DFT results

According to DFT-PBE, antifluorite lithium selenide has an average high-frequency dielectric constant of 4.343, a n∞ (orientational average) of 2.084 and an extraordinary minus ordinary refractive index of 0.000. At the DFT-PBE level, Co₂RhRu [#123] shows an incompressibility of 236 GPa. At the DFT-r2SCAN level, a neutral O vacancy (next to 2 Ge and 1 Si) in GeSiO4 [P-421m] (24-atom cell, from the pure elements) (remark: doubtful: it includes the strain energy of another functional's geometry) shows an energy of formation of 5.2 eV. At the DFT-PBE level, a (112̄0) slab of AlBAs₂ (approximately 9 Å thick, {110} in cubic notation, with phosphorus replacing the outermost arsenic) shows a mean nearest-neighbour distance of 2.144 Å, a thickness d from the bottommost to the topmost atom of 8.060 Å and a nearest-neighbour separation between a substitutional atom and the host film of 1.936 Å. According to DFT (LDA), a Sb-for-Te substitution (Sb_Te) (site 3 of 6) in TiZrSeTe₃ [#6] (x_Sb = 8.33%) has an average DOS within approximately ±0.4 eV of the Fermi level of 0.430 states/eV per atom. According to r²SCAN+rVV10, the (101̄0) surface plane of Al₃Ni₂Ti [#164] (9.7-Å-thick slab) has an average DOS within approximately ±0.2 eV of the Fermi level of 0.690 states/eV per atom. According to DFT-r2SCAN, the (110) surface plane of NiCoFe₂ [#47] (6.1-Å-thick slab) has a work function Φ of 5.0 eV. At the DFT-PBE level, the (110) surface of CoCu3 [Fm-3m] (4.1 Å film) shows a work function Φ of 4.7 eV. At the DFT-PBEsol level, the (10-10) surface of TaSiC2 [P63mc] (5.5 Å film) shows a mean nearest-neighbour distance of 1.916 Å, a height difference between the highest and lowest nuclei in the film of 3.924 Å and a minimum interatomic distance of 1.834 Å. According to PBE+D3(BJ), an isolated sheet of WSTe [#160] (thickness 1 layer) (remark: doubtful) has an E_vac − E_CBM of 4.4 eV. According to SCAN, the (112̄0) surface plane of GaAl₂P₂As [#156] (5.9-Å-thick slab) has an E_vac − E_CBM of 5.1 eV. According to PET-OMAD-S (machine-learned potential), the (100) surface plane of Ag₃Pd [#139] (6.2-Å-thick slab) has a surface energy per unit area of 1.3 J/m2. At the WC level, the (110) surface plane of Al₂CoIr [#225] (8.3-Å-thick slab) shows an average DOS within approximately ±0.2 eV of the Fermi level of 0.620 states/eV per atom. At the DFT-PBE level, MoWO₆ [#26] shows a calculated E_gap of 1.3 eV. At the DFT-PBEsol level, Ga substituting for Ti in Sr2HfTiO6 [I4/m] (1 in 4) shows a lattice constant a of 5.614 Å, a c lattice constant of 8.029 Å, an average distance from the dopant site to its 6 nearest neighbors of 1.982 Å and a volume change per atom of 0.336 %. According to PBE+D3(BJ), an isolated sheet of In₂TeSe [#8] (2-layer stack) has a calculated minimum direct band gap of 1.026 eV. According to WC, an isolated sheet of BiSbSe₂Te [#160] (2-layer stack) has a calculated minimum direct band gap of 0.539 eV. Measurements on bulk BiSbSe2Te (alloy, R-3m) find a band gap of 0.16 eV (300 K, onset of infrared transmittance). At the DFT-PBE level, Ca₄AsSbO [#107] (remark: doubtful) shows an average high-frequency dielectric constant of 9.066 and a n∞ (orientational average) of 3.011. At the PBE+D3(BJ) level, the neutral Sb vacancy (V_Sb) (site 6 of 6) in Sb₂SeTe₂ [#1] (simulation box of 30 atoms) shows a mean outward relaxation of the nearest neighbours around the defect of -0.025 Å and a max. displacement of host atoms of 0.223 Å. At the HSE06@PBE level, SnSiO4 [C2221] shows a calculated minimum direct band gap of 4.934 eV. According to PBE+D3(BJ), zirconium(IV) chloride [#13] has a volume per atom of 27 Å³/atom. As measured, it has a volume of 27.82 Å³/atom (diffraction). According to r²SCAN+rVV10, a neutral Sb vacancy (next to 3 Ga and 1 In) in In2GaSbAs2 [P3m1] (36-atom cell) (remark: doubtful) has a total spin magnetic moment of the cell of 1 μ_B. At the DFT-PBEsol level, the (111) surface plane of Co₃Mo [#221] (4.1-Å-thick slab) shows a magnetic moment of 0.5 μ_B/atom. According to PBE+D4, the neutral Sb vacancy (V_Sb) (site 4 of 6) in AlGa₅Sb₆ [#156] (36-atom cell, μi = μi(pure element)) (remark: doubtful: it includes the strain energy of another functional's geometry) has an energy of formation of 3.0 eV.